DFT results

monoclinic HfZrO$_{4}$ (No. 14) by DFT-PBE → calculated E$_{g}$ (direct) 3.696 eV
hexagonal YN (No. 194), atoms initially in the NiAs-type arrangement by DFT-PBE → calculated E$_{g}$ (direct) 0.281 eV [measured: YN (Fm-3m): smallest direct gap = 1.45 eV (powder, optical absorption edge)]
hexagonal YSeH (No. 187) by GW (G₀W₀@LDA) → calculated E$_{g}$ (direct) 2.882 eV
orthorhombic Pb$_{2}$SnTiO$_{6}$ (No. 38) by PBE0 → calculated E$_{g}$ (direct) 3.630 eV
rhombohedral MgInAlO$_{4}$ (No. 160) by PBE+rVV10L → calculated E$_{g}$ (direct) 2.626 eV
Pb2GeSiO8 (P-4m2) by DFT-PBEsol → calculated E$_{g}$ (direct) 0.551 eV
cubic BaBrI (No. 216), 2 GPa by DFT-PBE → calculated E$_{g}$ (direct) 4.100 eV [measured: BaBrI (Pnma) at ambient pressure: optical gap = 5.3 eV (78 K)]
trigonal Mg$_{2}$ZnO$_{3}$ (No. 164), under biaxial strain of -1% in the (0001) plane by HSE06@PBE → calculated E$_{g}$ (direct) 5.475 eV
rocksalt NaCl by DFT-r2SCAN → calculated E$_{g}$ (direct) 6.042 eV [measured: band gap = 9.0 eV (approximate, optical absorption)]
trigonal Al$_{3}$P$_{2}$As (No. 156) by PBE0@PBE → calculated E$_{g}$ (direct) 3.935 eV
hexagonal MgTe (No. 181) by HSE06@PBE → calculated E$_{g}$ (direct) 2.397 eV [measured: MgTe (F-43m): band gap = 3.67 eV (2 K)]
rhombohedral YScO$_{3}$ (No. 161) by DFT-HSE06 → calculated E$_{g}$ (direct) 6.258 eV